DFT results

1. Li2In2Se3Te [No. 5]: r2SCAN+D3(BJ)-ATM atomic volume 27.4 Å3/atom
2. ordered CdS0.5Se0.5 [No. 141], pressure: 2 GPa: r2SCAN+SOC atomic volume 21.1 Å3/atom
3. Na5Al2 [No. 166]: HSE06 atomic volume 27.0 Å3/atom
4. rock-salt GeTe: MACE-MPA-0 (machine-learned potential) atomic volume 27.1 Å3/atom [lab value: volume = 27.27 Å³/atom (diffraction)]
5. W2CuNi [No. 25]: HSE06 (remark: doubtful: differences from other cells or methods may come from unequal k-meshes, smearings or other settings; without LO-TO splitting) highest-frequency Γ mode without LO–TO splitting 247 cm-1
6. InAl2N3 [No. 119]: HSE06 computed band gap 2.94 eV
7. FrScO2 [P63/mmc]: PBEsol atomic volume 16.5 Å3/atom
8. B2NP [No. 26], (001)-plane biaxial strain: +3.6%, cell clamped out of plane: PBEsol computed band gap 0.77 eV
9. Rb2Cs2ThO4 [No. 12]: PBEsol atomic volume 24.2 Å3/atom
10. HgCd3SeTe3 [R3m]: SevenNet-0 (machine-learned potential) polycrystalline shear modulus in the Voigt-Reuss-Hill approximation 9.71 GPa, modulus of elasticity (Hill average) 26.69 GPa, c11 50.94 GPa, c12 28.83 GPa, c13 26.36 GPa, c33 53.88 GPa
11. Sc2InAl3N6 [P3m1]: r²SCAN computed Eg^dir 2.426 eV
12. MgCuZn2Se4 [No. 121]: HSE06 density of states within about 0.4 eV of the Fermi energy 0.484 states/eV per atom
13. CsRbPb2Br6 [No. 31]: r2SCAN-L computed band gap 3.09 eV
14. V3MoS5Se3 [No. 156], constrained to the W3MoS5Se3 lattice: HSE06+D3(BJ) density of states within about 0.4 eV of the Fermi energy 0.070 states/eV per atom, degree of spin polarisation around EF -49.07 %, largest single-site spin moment (m_max) 1.052 Bohr magnetons
15. Ca2Au2AsSb [No. 156]: optB88-vdW formation energy -0.84 eV per atom
16. ordered Mg0.75Cd0.25Ge2 [No. 166]: HSE06 computed band gap 0.00 eV
17. AgPtCu [No. 129]: r²SCAN frequency of the lowest Γ-point optical mode (negative values denote imaginary frequencies) 63.18 cm-1
18. ordered In0.25Ga0.75N [No. 8]: r²SCAN polycrystalline longitudinal elastic wave velocity vl 6.876 km s⁻¹, polycrystalline shear wave velocity 3.806 km s⁻¹, Debye temperature derived from elastic moduli 544.9 K
19. Nb5Mo [No. 65], uniaxial strain ε = -1.2% along [010]: TM density of states within about 0.2 eV of the Fermi energy 1.259 states/eV per atom
20. La2YTi [No. 47]: r²SCAN atomic volume 30.3 Å3/atom
21. NaLiTa2S4 [P-3m1]: PBEsol frequency of the lowest Γ-point optical mode (negative values denote imaginary frequencies) 45.70 cm-1, average lattice thermal conductivity at 300 K 13.59 W/mK, lattice contribution to the thermal conductivity normal to the c axis at 300 K 19.14 W/mK, phonon thermal conductivity along the c-axis at 300 K 2.492 W/mK, lattice thermal conductivity (κxx + κyy + κzz)/3 at 300 K with one isotope per element 13.66 W/mK
22. CuInW2O8 [No. 15]: PBEsol atomic volume 11.5 Å3/atom [lab value: volume = 11.68 Å³/atom (diffraction)]
23. Sr2SnF8 [No. 12]: MS-B86bl (remark: doubtful) harmonic average of the effective mass of holes over crystal directions 2.972 m0
24. Mn3FeB4 [No. 6]: PET-OMat-S (machine-learned potential) formation energy -0.49 eV per atom
25. Mg5NiO6 [No. 12]: PBEsol frequency of the lowest Γ-point optical mode (negative values denote imaginary frequencies) 227.2 cm-1
26. CuTiF6 [No. 225]: MS1 magnetization M 0.12 μ_B/atom
27. HfMoC2 [No. 194]: PET-MAD-S 1.6 (machine-learned potential) formation energy -0.64 eV per atom
28. Rb2TaF4 [Fmmm]: r²SCAN ρ_calc 5.428 g/cm³, average nearest-neighbor distance ⟨dNN⟩ 2.340 Å, cell length a 5.652 Å, b-axis length 6.496 Å, c 14.26 Å, mean distance d_avg of the 6 nearest atoms from the Ta site 2.149 Å
29. TaSi4C5 [No. 156]: r²SCAN ρ_calc 5.267 g/cm³, average nearest-neighbor distance ⟨dNN⟩ 1.912 Å, cell length a 3.137 Å, c 13.07 Å, mean distance d_avg of the 4 nearest atoms from the Ta site 2.061 Å
30. Bi2Se3 [No. 11]: PET-OMAD-S (machine-learned potential) atomic volume 30.0 Å3/atom [lab value: Bi2Se3 (R-3m): volume = 28.38 Å³/atom (diffraction)]
31. HfAu2 [No. 139]: rev-vdW-DF2 atomic volume 18.3 Å3/atom
32. Cu2ZnSnSe3Te [No. 8], biaxially strained by +2.4% in the (001) plane: HSEsol+SOC (remark: doubtful) computed Eg^dir 0.233 eV